DFT results

1. Hf₃Si₂ in P4/mbm, No. 127: revPBE+D3 heat of formation -0.92 eV per atom
2. green phase Gd211: HSE06+D3 (remark: in its own antiferromagnetic order) net spin moment 0.00 μB/atom
3. zircon-type yttrium chromate(V): PBE+U heat of formation -2.78 eV per atom
4. 2-manganese tetraphosphide in P-1, No. 2: LAK lattice parameter a 5.138 Å, b-axis length 5.878 Å, length of lattice vector c 5.907 Å, lattice angle α 107.29 °, unit-cell angle β 115.83 °, unit cell angle ∠(a, b) 93.51 °; vs experiment: a = 5.861, b = 5.104, c = 5.836 Å (diffraction, on the paper's own axes)